At the revPBE level, CuAu-ordered GaAlN2 (P-4m2) shows a calculated smallest direct gap of 2.865 eV.

According to r²SCAN, Ir (+5.4% [001]/[110] shear strain) has a density of states within about 0.2 eV of the Fermi level of 0.891 states/eV per atom, a mean Fermi velocity of 7.986 10⁵ m/s, a Drude plasma energy (mean over directions) of 10.81 eV, a resistivity times mean free path, ρλ (mean over directions) of 3.700 10⁻¹⁶ Ω m², an energy relative to the unstrained cell of 36.57 meV/atom and a shear stress of 15.31 GPa. When Ir (Fm-3m) is measured, the product of resistivity and mean free path is 3.8 10⁻¹⁶ Ω m² (film, 295 K, by Fuchs' model, Fuchs-Sondheimer fit of resistivity against thickness).